{"formula": "ordered Hf₀.₅Zr₀.₅O₂", "sg": "Pmmn", "case": "at 8 GPa", "xc": "PBE0@PBE", "calculated Eg (direct) [eV]": 7.024}
{"formula": "Pb₂Bi₂Te₅", "sg": "Cm", "xc": "DFT (PBEsol)", "remark": "doubtful: the gap is so narrow that the bands may be crossed or inverted", "calculated Eg (direct) [eV]": 0.195}
{"formula": "ordered Sn₀.₅Ge₀.₅Te", "sg": "Cm", "xc": "GW (G₀W₀@PBE)", "remark": "doubtful: the step to a band edge, which was taken from another method's bands, may not hold here", "calculated Eg (direct) [eV]": 0.353}
{"formula": "ordered Zr₀.₂₅Ti₀.₇₅O₂", "sg": "P4̄m2", "xc": "GW (G₀W₀@PBEsol)", "calculated Eg (direct) [eV]": 3.874}
{"formula": "CaCl₂", "sg": "Fm3̄m", "observed": "CaCl2 (Pnnm): band gap = 10.5 eV (single crystal, XPS and quantum yield)", "xc": "HSE06+D3(BJ)", "calculated Eg (direct) [eV]": 6.278}
{"formula": "LuBi₂O₄Cl", "sg": "P4/mmm", "case": "-1.5% biaxial strain parallel to (001), zero out-of-plane strain", "xc": "HSE06@PBE", "calculated Eg (direct) [eV]": 3.037}
{"formula": "cubic BaF2", "sg": "Fm-3m", "observed": "smallest direct gap = 11.0 eV (far-UV reflectance)", "xc": "TASK", "calculated Eg (direct) [eV]": 9.803}
{"formula": "Ta₂O₅", "sg": "Cmmm", "observed": "Ta2O5 (Amm2): band gap = 4.0 eV (powder, diffuse reflectance)", "xc": "RPBE", "calculated Eg (direct) [eV]": 2.757}
{"formula": "Ga4TeSe2S", "sg": "P3m1", "case": "+1% uniaxial strain along [11-20]", "xc": "PBE0@PBE", "calculated Eg (direct) [eV]": 1.627}
{"formula": "Y₆ScAlN₈", "sg": "P2/m", "case": "ε_[100] = +1.5%, uniaxial", "xc": "rSCAN", "calculated Eg (direct) [eV]": 0.592}
{"formula": "BiSbTe3", "case": "sheet", "xc": "DFT (PBEsol)", "calculated Eg (direct) [eV]": 0.977}
{"formula": "ordered Ba₀.₅Sr₀.₅O", "sg": "R3̄m", "case": "-1.5% equibiaxial strain in (0001)", "xc": "PBEsol+D3(BJ)", "calculated Eg (direct) [eV]": 2.362}
{"formula": "Ge2Sc2Te5", "sg": "P-3m1", "xc": "HSE03", "calculated Eg (direct) [eV]": 0.940}
{"formula": "wurtzite AlSb", "sg": "P6₃mc", "case": "+2.4% equibiaxial strain in (0001)", "observed": "unstrained AlSb (F-43m): smallest direct gap = 2.3 eV (300 K)", "xc": "HSE06@PBE", "calculated Eg (direct) [eV]": 1.066}
{"formula": "ZrTiS4", "sg": "P4/nbm", "case": "started as P4/nbm", "xc": "r2SCAN+rVV10", "calculated Eg (direct) [eV]": 0.541}
{"formula": "ordered Mg₀.₅Zn₀.₅Te", "sg": "P3m1", "case": "-0.8% equibiaxial strain in (0001)", "xc": "PBE+D3(BJ)", "calculated Eg (direct) [eV]": 1.421}